Q: What does PET-MAD-S 1.6 (machine-learned potential) give for SrCu4Sn2 (space group #140) (biaxially strained by +2.4% in the (001) plane)?
A: The energy relative to the unstrained structure is 10.04 meV/atom and the average in-plane stress (σxx + σyy)/2 (tensile > 0) is 3.496 GPa.

Task: estimate the PET-OMAD-S (machine-learned potential) result for Ir7Pb (space group Fm-3m).
Answer: minimum optical phonon frequency ω_min at the Γ point (imaginary modes negative) 79.75 cm-1

Q: What does HSE06 hybrid DFT give for MgLa2FeO6 (space group #12) (at 6 gigapascals)?
A: The maximum spin magnetic moment on a single atom is 1.929 μ_B.

Task: estimate the rev-vdW-DF2 result for Pb5GeO8 (space group P-1) (remark: doubtful).
Answer: reciprocal of the direction-averaged inverse hole effective mass 1.987 m0

Experiment gives Ag2SnSe3 (phase not stated) a band gap of 0.81 eV (293 K, photoelectric gap, photoconductivity).
Q: What does HSE06 hybrid DFT give for Ag2SnSe3 (space group #36)?
A: The theoretical band gap is 0.7 eV.

Task: estimate the DFT (PBEsol) result for ScPtAgAl (space group #216).
Answer: density of states within about 0.2 eV of the Fermi energy 0.469 states/eV per atom, mean magnitude of the group velocity on the Fermi surface 5.714 10⁵ m/s, shear modulus (VRH average) 32.97 GPa, modulus of elasticity (Hill average) 91.75 GPa, C11 166.2 GPa and C12 127.7 GPa

Task: estimate the SevenNet-0 (machine-learned potential) result for CdRhBr6 (space group #148).
Answer: shear modulus (VRH average) 7.18 GPa, modulus of elasticity (Hill average) 19.03 GPa, C11 25.29 GPa, C12 11.67 GPa, C13 14.39 GPa and C33 35.30 GPa

Q: What does DFT (PBEsol) give for VSnS3Se (space group Ima2) (+2% biaxial strain in the (001) plane)?
A: The volume per atom is 22 Å^3/atom.

Q: What does DFT (PBEsol) give for TiAl7 (space group #225)?
A: The volume per atom is 16 Å^3/atom.

Experiment gives C6H2Br2N2O (P212121) at ambient pressure a volume of 13.87 Å³/atom (200 K, diffraction).
Q: What does rVV10 give for C6H2Br2N2O (space group P212121) (at 1 GPa)?
A: The volume per atom is 13 Å^3/atom.

Q: What does PET-OMAD-S (machine-learned potential) give for Li2CaAg2Sb2 (space group #166)?
A: The C44 is 15.38 GPa, the Poisson's ratio from the Hill-averaged bulk and shear moduli is 0.279, the polycrystalline longitudinal sound velocity is 3.697 km s⁻¹, the transverse wave speed cT in a polycrystalline solid is 2.047 km s⁻¹ and the Debye temperature derived from elastic moduli is 245.9 K.

Task: estimate the DFT (PBEsol) result for hemusite (Cu6SnMoS8) (strained +1.8% in shear between [110] and [001]).
Answer: reciprocal of the direction-averaged inverse hole effective mass 0.371 m0, energy relative to the unstrained structure 0.605 meV/atom and shearing stress 0.560 GPa

Measurements on Ta (P-421m) find a volume of 18.44 Å³/atom (295 K, diffraction).
Task: estimate the DFT-LDA result for hexagonal close-packed tantalum metal.
Answer: volume per atom 18 Å^3/atom

Q: What does DFT (PBEsol) give for NaAu2PO4 (space group #121)?
A: The enthalpy of formation is -1.2 eV/atom.

Task: estimate the r2SCAN meta-GGA result for PtPdV6Si4 (space group #6) (in the PtPdNi6Si4 lattice).
Answer: density of states within about 0.4 eV of the Fermi energy 0.568 states/eV per atom

Q: What does DFT-LDA give for CuTi4Al5 (space group #123) (strained +2.25% in shear between [001] and [110])?
A: The density of states within about 0.2 eV of the Fermi energy is 0.731 states/eV per atom, the energy relative to the unstrained structure is 2.871 meV/atom and the shearing stress is 2.779 GPa.